Calculated properties

AgF12Sb2 in P-1, triclinic
functional: rVV10
bulk modulus B_0: 20 GPa

half-Heusler CuMgSb in F-43m, cubic, (001) plane strained biaxially by -1.5%
functional: LAK
average volume per atom: 20.1 A^3/atom
observed: unstrained CuMgSb (F-43m): volume = 19.55 Å³/atom (diffraction)

AsCsNa2Se4 in I-42m, tetragonal
functional: DFT-PBEsol
second-order elastic constant C33: 22.48 GPa
second-order elastic constant C44: 5.00 GPa
Poisson's ratio (Voigt–Reuss–Hill average): 0.346
polycrystalline P-wave velocity: 2.723 km s⁻¹
transverse acoustic velocity v_T in polycrystalline form: 1.322 km s⁻¹
elastic Debye temperature θ_D: 140.2 K

Mg2AlBiO6 in R3
functional: DFT-r2SCAN
average volume per atom: 10.6 A^3/atom